{"compound": "Zn2CdHgAs8", "space_group": "C222, #21", "method": "hybrid DFT (HSE06)", "remark": "doubtful: it includes the strain energy of another functional's geometry", "ΔH_f [eV atom⁻¹]": -0.1}
{"compound": "ZrPtGa2", "space_group": "Pnma, #62", "method": "vdW-DF3-opt2", "remark": "doubtful: it includes the strain energy of another functional's geometry", "ΔH_f [eV atom⁻¹]": -0.8}
{"compound": "InSnTe", "space_group": "R-3m, #166", "method": "r²SCAN+D3(BJ)", "ΔH_f [eV atom⁻¹]": -0.3}
{"compound": "PdNiPtSi2", "space_group": "Pmc21, #26", "method": "DFT (PBEsol)", "ΔH_f [eV atom⁻¹]": -0.6}
{"compound": "Cu4Ge2Se5S", "space_group": "P1, #1", "method": "DFT (LDA)", "remark": "doubtful: it includes the strain energy of another functional's geometry", "ΔH_f [eV atom⁻¹]": -0.2}
{"compound": "VMoP2", "space_group": "P-3m1", "method": "hybrid DFT (HSE06)", "remark": "doubtful: it includes the strain energy of another functional's geometry", "ΔH_f [eV atom⁻¹]": -0.8}
{"compound": "TiRuO4", "space_group": "P21/c, #14", "method": "DFT (PBEsol)", "ΔH_f [eV atom⁻¹]": -2.1}
{"compound": "RbCrF6", "space_group": "R-3, #148", "method": "hybrid DFT (HSE06)", "remark": "doubtful: it includes the strain energy of another functional's geometry", "ΔH_f [eV atom⁻¹]": -2.4}
{"compound": "Mn3Fe9Co2Ni", "space_group": "Cm", "method": "DFT (PBEsol)", "remark": "doubtful", "ΔH_f [eV atom⁻¹]": 0.0}
{"compound": "AgCd2AlSe4", "space_group": "I-42m, #121", "method": "DFT (r2SCAN)", "ΔH_f [eV atom⁻¹]": -0.8}
{"compound": "Pb4GeTe5", "space_group": "I4", "method": "PET-MAD-S 1.6 (machine-learned potential)", "ΔH_f [eV atom⁻¹]": -0.4}
{"compound": "YbHg2", "space_group": "P6/mmm", "method": "PET-OMat-S (machine-learned potential)", "ΔH_f [eV atom⁻¹]": -0.4}
{"compound": "PbSn5Te6", "space_group": "C2/m", "method": "DFT (LDA)", "remark": "doubtful: it includes the strain energy of another functional's geometry", "ΔH_f [eV atom⁻¹]": -0.3}
{"compound": "Ba6Al3InO12", "space_group": "Amm2, #38", "method": "MACE-MPA-0 (machine-learned potential)", "ΔH_f [eV atom⁻¹]": -2.7}
{"compound": "Ca4AgPd3Zn2", "space_group": "C2, #5", "method": "DFT (PBEsol)", "ΔH_f [eV atom⁻¹]": -0.6}
{"compound": "Cs2KRbTe6", "space_group": "Cm, #8", "method": "optPBE-vdW", "ΔH_f [eV atom⁻¹]": -0.8}
{"compound": "Mg2Pt", "space_group": "I4/mcm, #140", "method": "PET-OMAD-S (machine-learned potential)", "ΔH_f [eV atom⁻¹]": -0.7, "lab value": "formation enthalpy = -195.6 kJ/mol, or -0.6758 eV/atom (powder, 298 K, solution calorimetry in tin)"}
{"compound": "Ca2Mg3Ga", "space_group": "R-3m, #166", "method": "DFT (r2SCAN)", "ΔH_f [eV atom⁻¹]": -0.2}
{"compound": "Rb3RhCl6", "space_group": "P-3m1, #164", "method": "MS2", "remark": "doubtful: it includes the strain energy of another functional's geometry", "ΔH_f [eV atom⁻¹]": -1.6}
{"compound": "BaMg2FeH8", "space_group": "P-3m1, #164", "method": "hybrid DFT (HSE06)", "ΔH_f [eV atom⁻¹]": -0.4}
{"compound": "TaSn2Se6", "space_group": "C2/m", "method": "HSE06+D3(BJ)", "remark": "doubtful: it includes the strain energy of another functional's geometry", "ΔH_f [eV atom⁻¹]": -0.5}
{"compound": "SrCu2Sn", "space_group": "R-3m, #166", "method": "WC", "remark": "doubtful: it includes the strain energy of another functional's geometry", "ΔH_f [eV atom⁻¹]": -0.3}
{"compound": "SrCaMg4O6", "space_group": "C2/m, #12", "method": "DFT (r2SCAN)", "ΔH_f [eV atom⁻¹]": -3.0}
{"compound": "Sr2Sn2Se3S", "space_group": "Cm, #8", "method": "r²SCAN-L", "remark": "doubtful: it includes the strain energy of another functional's geometry", "ΔH_f [eV atom⁻¹]": -1.4}
{"compound": "Ni5Si", "space_group": "P-62m, #189", "method": "hybrid DFT (HSE06)", "remark": "doubtful: it includes the strain energy of another functional's geometry", "ΔH_f [eV atom⁻¹]": -0.1}
{"compound": "Ti2Sn3Se10", "space_group": "C2/m, #12", "method": "DFT (LDA)", "remark": "doubtful: it includes the strain energy of another functional's geometry", "ΔH_f [eV atom⁻¹]": -0.6}
{"compound": "SnGe3C2", "space_group": "P3m1, #156", "method": "r²SCAN+D3(BJ)+SOC", "remark": "doubtful: it includes the strain energy of another functional's geometry", "ΔH_f [eV atom⁻¹]": 0.6}
{"compound": "HfTiZr2Ni2Si6", "space_group": "Cm, #8", "method": "MACE-MPA-0 (machine-learned potential)", "ΔH_f [eV atom⁻¹]": -0.5}
{"compound": "CaRuO3", "space_group": "P6322, #182", "method": "DFT (PBEsol)", "ΔH_f [eV atom⁻¹]": -1.9}
{"compound": "CuAgIn2Sb2S8", "space_group": "Imm2, #44", "method": "DFT (PBEsol)", "ΔH_f [eV atom⁻¹]": -0.4}
{"compound": "Pd4Au5", "space_group": "Immm", "method": "hybrid DFT (HSE06)", "remark": "doubtful: it includes the strain energy of another functional's geometry", "ΔH_f [eV atom⁻¹]": -0.1}
{"compound": "Rb2CdCl2Br2", "space_group": "I4/mmm", "method": "BEEF-vdW", "remark": "doubtful: it includes the strain energy of another functional's geometry", "ΔH_f [eV atom⁻¹]": -1.7}